Calculated properties

L10 NiCu (P4/mmm) by WC -> average volume per atom 10.8 Å3/atom
zirconium titanate (ZrTiO₄) (Cmmm), biaxially strained by +0.8% in the (100) plane by LDA -> average volume per atom 11.4 Å3/atom
TaSe4 (P4/mcc) by PET-OMat-S (machine-learned potential) -> average volume per atom 22.8 Å3/atom
Ba₂ZrSnO₆ (P4/mmm), uniaxially strained by +1% along [100] by SevenNet-l3i5+D3(BJ) (machine-learned potential) -> average volume per atom 14.9 Å3/atom
ScLuO₃ (P3m1) by LDA -> average volume per atom 11.3 Å3/atom
BaBC7 (Amm2) by PBE -> average volume per atom 13.2 Å3/atom
YBiSbO₄Br (I4/mmm), biaxially strained by +0.75% in the (001) plane by PBEsol -> average volume per atom 16.5 Å3/atom
TaNb₅C₆ (R32), pressure: 3 GPa by SevenNet-l3i5 (machine-learned potential) -> average volume per atom 11.6 Å3/atom
MoVSe₄ (P6̄m2) by rev-vdW-DF2 -> average volume per atom 20.3 Å3/atom
cubic lanthanum aluminum oxide (Pm3̄m), pressure: 9 GPa by r²SCAN+D3(BJ) -> average volume per atom 10.4 Å3/atom [lab value: LaAlO3 (Pm-3m) at ambient pressure: volume 11.11 Å³/atom (diffraction)]
PbSiP₂ (P3m1) by SevenNet-l3i5+D3(BJ) (machine-learned potential) -> average volume per atom 24.7 Å3/atom
cubic double perovskite Sr₂CrWO₆ by PBEsol -> average volume per atom 11.8 Å3/atom